- HfFe4Zr [F-43m]: LAK D(E) averaged from about 0.2 eV below to about 0.2 eV above E_F 0.509 states/eV per atom, DOS spin polarization near E_F 16.19 %, largest on-site spin moment 2.613 Bohr magnetons
- Mo4IrPt2Ni [Amm2]: r2SCAN meta-GGA D(E) averaged from about 0.2 eV below to about 0.2 eV above E_F 0.911 states/eV per atom
- monoclinic TiTaAl6 [C2/m]: DFT (PBEsol) D(E) averaged from about 0.2 eV below to about 0.2 eV above E_F 0.318 states/eV per atom
- rhombohedral Ga4N3P [R3m]: SCAN D(E) averaged from about 0.2 eV below to about 0.2 eV above E_F 0.050 states/eV per atom
- AuZn [P21/m]: DFT-LDA D(E) averaged from about 0.2 eV below to about 0.2 eV above E_F 0.257 states/eV per atom
- Heusler ZrPd2In: DFT (PBEsol) D(E) averaged from about 0.2 eV below to about 0.2 eV above E_F 0.663 states/eV per atom, average Fermi velocity 4.132 10⁵ m/s, arithmetic mean of the Voigt and Reuss shear moduli 38.11 GPa, polycrystalline Young's modulus (Hill) 105.8 GPa, second-order elastic constant C11 179.2 GPa, second-order elastic constant C12 147.0 GPa
- tetragonal AgCdSeF [P4/nmm], on the lattice of AgPbSeF: HSE06 hybrid DFT D(E) averaged from about 0.2 eV below to about 0.2 eV above E_F 0.129 states/eV per atom
- PtCu4Ni2 [P-1]: optB86b-vdW D(E) averaged from about 0.2 eV below to about 0.2 eV above E_F 0.722 states/eV per atom
- orthorhombic BaZnCdGa2 [Imm2], on the lattice of BaZnInGa2: HSE12s D(E) averaged from about 0.2 eV below to about 0.2 eV above E_F 0.374 states/eV per atom
- monoclinic In2Ga2STe5 [Cm]: DFT-LDA D(E) averaged from about 0.2 eV below to about 0.2 eV above E_F 0.089 states/eV per atom
- monoclinic Sn4GeSiC2 [Pm], +4.5% uniaxial strain along [100]: rMS-RPBEl D(E) averaged from about 0.2 eV below to about 0.2 eV above E_F 0.245 states/eV per atom
- tetragonal Fe4Co5 [I4/mmm]: GAM D(E) averaged from about 0.2 eV below to about 0.2 eV above E_F 0.826 states/eV per atom, DOS spin polarization near E_F -64.19 %, largest on-site spin moment 2.906 Bohr magnetons
- rhombohedral CuAg3Al3 [R3m]: v2-sregTM D(E) averaged from about 0.2 eV below to about 0.2 eV above E_F 0.310 states/eV per atom
- Nb4W2Mo3 [P-3m1]: SCAN+rVV10 D(E) averaged from about 0.2 eV below to about 0.2 eV above E_F 0.543 states/eV per atom
- hexagonal Mn3SnGe2 [P6/mmm]: rMGGAC D(E) averaged from about 0.2 eV below to about 0.2 eV above E_F 0.488 states/eV per atom, DOS spin polarization near E_F -23.18 %, largest on-site spin moment 2.637 Bohr magnetons
- tetragonal trimanganese dinitride [I4/mmm], +2% biaxial strain in the (001) plane, other dimensions held: DFT (PBEsol) (remark: not the ground state; doubtful: a control may not isolate what it is meant to, or may not be quite as described) D(E) averaged from about 0.2 eV below to about 0.2 eV above E_F 0.834 states/eV per atom, DOS spin polarization near E_F -19.41 %, largest on-site spin moment 2.693 Bohr magnetons, magnetocrystalline anisotropy energy E_MCA (positive favors an easy axis) -0.241 meV per atom, MAE per unit volume (positive for easy-axis anisotropy) -4.006 MJ/m³, atomic orbital magnetic moment (most magnetic element) -0.005 Bohr magnetons; vs observed: unstrained Mn3N2 (I4/mmm): ordered moment 3.4 μB (for Mn, 11 K, neutron powder diffraction)
- FeCoPI, sheet, +3% biaxial strain in its plane: r2SCAN meta-GGA D(E) averaged from about 0.2 eV below to about 0.2 eV above E_F 0.714 states/eV per atom
- tetragonal In5SiS4 [I4/m], on the lattice of Sc5SiS4: r2SCAN meta-GGA D(E) averaged from about 0.2 eV below to about 0.2 eV above E_F 0.214 states/eV per atom
- tetragonal MgGe2 [I4/mmm]: DFT-LDA D(E) averaged from about 0.2 eV below to about 0.2 eV above E_F 0.429 states/eV per atom, average Fermi velocity 11.43 10⁵ m/s, arithmetic mean of the Voigt and Reuss shear moduli 12.60 GPa, polycrystalline Young's modulus (Hill) 35.28 GPa, energy per atom referenced to the R-3m structure 91.76 meV per atom, Poisson's ratio (Voigt–Reuss–Hill average) 0.400
- tetragonal Y4CGe2 [I4/mmm]: HSE06 hybrid DFT D(E) averaged from about 0.2 eV below to about 0.2 eV above E_F 0.070 states/eV per atom
- cubic Ba2NbMoO6 [Fm-3m], at 20 GPa: MS-PBEl (remark: not the ground state) D(E) averaged from about 0.2 eV below to about 0.2 eV above E_F 0.350 states/eV per atom, DOS spin polarization near E_F 22.85 %, largest on-site spin moment 0.374 Bohr magnetons
- orthorhombic CoFe3PdNi3 [Imm2]: r2SCAN meta-GGA D(E) averaged from about 0.2 eV below to about 0.2 eV above E_F 0.563 states/eV per atom, DOS spin polarization near E_F -52.37 %, largest on-site spin moment 3.085 Bohr magnetons
- tetragonal FeRh4AuGa2 [P4/mmm], -1.5% biaxial strain in the (001) plane: DFT (PBEsol) D(E) averaged from about 0.2 eV below to about 0.2 eV above E_F 0.671 states/eV per atom, DOS spin polarization near E_F 10.99 %, largest on-site spin moment 3.014 Bohr magnetons, magnetocrystalline anisotropy energy E_MCA (positive favors an easy axis) 0.115 meV per atom, MAE per unit volume (positive for easy-axis anisotropy) 1.343 MJ/m³, atomic orbital magnetic moment (most magnetic element) 0.067 Bohr magnetons
- tetragonal AlNb4Mo5 [P4/mmm]: GAM D(E) averaged from about 0.2 eV below to about 0.2 eV above E_F 0.910 states/eV per atom